Calculations on monoclinic indium gallium phosphide (In$_5$GaP$_6$) (space group #6) with PET-OMat-S+D3(BJ) (machine-learned potential) yield an atomic volume of 24.6 Å3/atom.
With GFN1-xTB (tight binding), we obtain for CoNiSi4 (space group R-3m) (-1.5% uniaxial strain along [0001]) an atomic volume of 14.1 Å3/atom.
Calculations on BaMnAu2 (space group P4/mmm, #123) with SevenNet-0 (machine-learned potential) yield an atomic volume of 24.5 Å3/atom.
Calculations on monoclinic BiCuBr$_2$I$_2$ (space group #10) (at 1.5 gigapascals) with LDA+U yield an atomic volume of 28.4 Å3/atom.
With PBEsol, we obtain for Ca2Pd2Ge (space group Fdd2) an atomic volume of 21.0 Å3/atom.
With PBEsol, we obtain for hexagonal calcium zinc oxide (Ca$_2$ZnO$_3$) (space group #187) an atomic volume of 14.6 Å3/atom.
With PBEsol, we obtain for cubic Ti$_3$Ag intermetallic (space group #221) an atomic volume of 16.4 Å3/atom. In the lab, Ti3Ag (P4/mmm) shows a volume of 17.31 Å³/atom (diffraction).
Calculations on monoclinic ordered Hg$_{0.25}$Mg$_{0.75}$S (space group #6) (at 4.5 gigapascals) with PBEsol yield an atomic volume of 21.7 Å3/atom.
Calculations on RuPtGeSi (space group P21) (-1.5% biaxial strain in the (010) plane) with PET-OMat-S (machine-learned potential) yield an atomic volume of 14.2 Å3/atom.
With LDA, we obtain for paraelectric SbSI (space group #62) (under uniaxial strain of -1.2% in the [010] direction) an atomic volume of 27.6 Å3/atom. In experiments on unstrained SbSI (Pnma), the volume is 29.49 Å³/atom (diffraction).
Calculations on tetragonal Mn$_2$Sb with rSCAN yield an atomic volume of 18.7 Å3/atom. Measurements on it find a volume of 18.17 Å³/atom (diffraction).
With PBE, we obtain for trigonal indium gallium aluminum antimonide (In$_3$Ga$_2$AlSb$_6$) (space group #156) an atomic volume of 33.7 Å3/atom.